At the r2SCAN level, PbPd6Bi (space group P4/mmm) shows a mean atomic volume of 17.1 A^3/atom.
At the rigid-ion Morse (force field) level, orthorhombic perovskite strontium zirconium trioxide (space group Pnma) (+1.2% uniaxial strain along [100]) shows a mean atomic volume of 14.1 A^3/atom. When unstrained SrZrO3 (Pnma) is measured, the volume is 13.79 Å³/atom (diffraction).